With HSEsol, we obtain for MgBeTe2 [I-42d] a calculated band gap of 2.71 eV.
Calculations on Sr2CuN2 [I4/mmm] with r2SCAN+rVV10 yield a density of 4.91 g/cm³, an energy above competing phases of 40 meV/atom, a cohesive energy of 4.14 eV/atom and a states at Fermi level of 0.42 per eV per atom.
With r2SCAN, we obtain for AgNbO3 [C2/m] a volume of 16.1 Å³/atom. When AgNbO3 (Pbcm) is measured, the volume is 12.15 Å³/atom (292 K, diffraction).
With r2SCAN, we obtain for the (2 0 -1) face of Hf3ZrN2 [C2/m] a work function of 3.45 eV.
With PBE0, we obtain for Zn7Ta8VO28 [P1] (remark: the magnetic order is undecided) a net moment of 0.07 μB/atom.
With r2SCAN+U, we obtain for the (0 0 1) face of Tl2Mn3F8 [Cmmm] a surface energy of 0.51 J/m2.
With r2SCAN+rVV10, we obtain for CdGaON [Pca21] an energy of formation of -0.97 eV/atom.
Calculations on the (0 0 1) face of Zr2Sb2H [P-4m2] with r2SCAN yield a surface energy of 0.23 J/m2.
Calculations on CuAu-I ordered InGaAs2 [P-4m2] with DD-r2SCANH with spin-orbit coupling yield an excess of the least direct gap over the band gap by DD-r2SCANH of 0.00 eV.
With r2SCAN, we obtain for Li3GdP2 [P-3m1] an energy of formation of -1.14 eV/atom.
With r2SCANh, we obtain for HgZn7Ta8O28 [C2] a calculated band gap of 4.32 eV.
Calculations on V9Te8 [P1] with r2SCAN yield a density of 6.27 g/cm³, an energy above competing phases of 67 meV/atom and a cohesive energy of 4.07 eV/atom.
With HSE06, we obtain for a neutral Se vacancy in Zn2GeSe4 [I-42m] (Se-rich limit) a defect formation energy of 2.09 eV.
Calculations on the (01-12) surface of SrHf(BO3)2 [R-3] with r2SCAN yield a surface energy of 0.78 J/m2.
With HSE06+D3, we obtain for K3P [P63/mmc] a net moment of 0.00 μB/atom.
Calculations on Th3Ru [Pnma] with r2SCAN yield a density of 11.67 g/cm³, an energy above competing phases of 35 meV/atom, a cohesive energy of 6.34 eV/atom and a states at Fermi level of 1.01 per eV per atom.